Calculated properties

## Na6CdI8 [Fm-3m]
r2SCAN+D3(BJ) results
G_Hill: 9.96 GPa
aggregate Young's modulus Y (VRH): 24.87 GPa
elastic stiffness coefficient c11: 34.77 GPa
elastic stiffness coefficient c12: 7.35 GPa
elastic stiffness coefficient c44: 8.02 GPa

## Sn₅S₃Se₇ [Cm, no. 8], +3.6% shear, axes [010] and [100]
PBE+D3(BJ) results
strain-induced change in total energy: 3.310 meV per atom
shear stress component: 1.194 GPa

## GaAl₂PAs₂ [I-4m2, no. 119], +2% isotropic strain within the (001) plane
GFN1-xTB (tight binding) results
remark: without LO-TO splitting
highest phonon wavenumber at q = 0 (without LO–TO splitting): 377 cm^-1

## Pd2Co3 [R-3m], +1.6% biaxial strain in the (001) plane, other dimensions held
MEAM (force field) results
strain-induced change in total energy: 9.645 meV per atom
mean in-plane normal stress in the tension-positive convention: 7.223 GPa

## PtNi₃ [Pmmm, no. 47], uniaxial strain ∥ [010]: +2.4%
MS2 results
remark: doubtful: the cells may be in different spin or electronic states, so their differences needn't come from the stated change
magnetic moment: 0.67 Bohr magnetons per atom
lab value: unstrained Ni0.75Pt0.25 (alloy): saturation moment per atom = 0.44 μB

## C49 titanium disilicide
GGA-PBE results
a: 3.547 angstrom
b-axis length: 13.56 angstrom
c-axis lattice parameter: 3.578 angstrom
volumetric mass density: 4.017 g/cm³
mean NN distance: 2.503 angstrom
shortest bond length from Ti to its first coordination sphere: 2.589 angstrom
lab value: density = 3.85 g/cm³ (C49, X-ray); TiSi2 (Cmcm): a = 3.55, b = 13.49, c = 3.55 Å (film, X-ray diffraction, on the paper's own axes)

## In₂AsSb [P-4m2, no. 115], fixed In₂PSb cell
PET-MAD-S 1.6 (machine-learned potential) results
lowest zone-center optical phonon frequency (negative if imaginary): 41.28 cm^-1

## Mg2SSe [P3m1], +2% uniaxial strain along [0001]
GGA-PBEsol results
static dielectric constant κ: 7.1

## B2 ScCd
GGA-PBEsol results
volumetric mass density: 6.202 g/cm³
mean NN distance: 3.014 angstrom
a: 3.480 angstrom
average of the 8 shortest interatomic distances from the Cd site: 3.014 angstrom
lab value: a = 3.513 Å (CsCl type, 298 K)

## zinc-blende cadmium(II) selenide [F-43m, no. 216]
GGA-PBEsol results
volume: 28.2 Å³ per atom
lab value: CdSe (P63mc): volume = 28.05 Å³/atom (diffraction)

## Ti₃CN₂ [P-3m1, no. 164], +1.6% isotropic strain within the (0001) plane
MACE-MPA-0 (machine-learned potential) results
volume: 10.0 Å³ per atom

## BaCaNb2O6 [P4/mmm], at 10 GPa
HSEsol results
calculated band gap E_g: 0.00 eV